Simulation summary

When AuZn (Pm-3m) at ambient pressure is measured, the volume is 15.48 Å³/atom (diffraction). B2 AuZn (Pm3̄m) (at 5 GPa) was studied in LDA, where its volume equals 14 Å³ per atom.
When unstrained ZnTe (F-43m) is measured, the band gap is 2.26 eV (bulk). ZnTe (F4̄3m) (biaxial ε∥ = +2%, (001) plane) was studied in GW (G0W0@PBEsol), where its calculated band gap equals 2.0 eV.
GaAlSb2 (Ima2) was studied in HSE06@PBE, where its calculated band gap equals 1.0 eV.
Within PBE, PdAu (R-3m) (+1% biaxial strain in the (0001) plane) is found to have a density of states within about 0.2 eV of the Fermi level of 0.643 states/eV per atom and a mean Fermi velocity of 5.064 10⁵ m/s.
In₆PAs₅ (P3m1) was studied in GFN1-xTB (tight binding), where its volume equals 28 Å³ per atom.
Within vdW-DF-cx, MgLu₂Ga (Fm3̄m) is found to have a density of states within about 0.2 eV of the Fermi level of 0.595 states/eV per atom and a mean Fermi velocity of 3.902 10⁵ m/s.
LaYNb₂O₈ (P2) was studied in PBEsol, where its electron effective mass equals 1.76 electron masses.
Within PBEsol, Zr₂Au₂In (P4/mbm) is found to have a formation energy of -0.5 eV per atom.
Ba₃HfTi₂O₉ (Cmm2) was studied in SevenNet-0+D3(BJ) (machine-learned potential) (remark: without LO-TO splitting), where its highest zone-center phonon equals 743 cm⁻¹.
Within PBEsol, LiCuO₄ (Amm2) is found to have a density of states within about 0.2 eV of the Fermi level of 0.671 states/eV per atom.
Within LDA, ordered AlP₀.₅As₀.₅ (P4̄m2) is found to have a bulk modulus of 80 GPa.
Ba₂CaWS₆ (I4/m) (biaxial ε∥ = -3%, (001) plane) was studied in PBE, where its energy relative to the unstrained cell equals 14.00 meV/atom and its mean in-plane stress, positive in tension equals -3.063 GPa.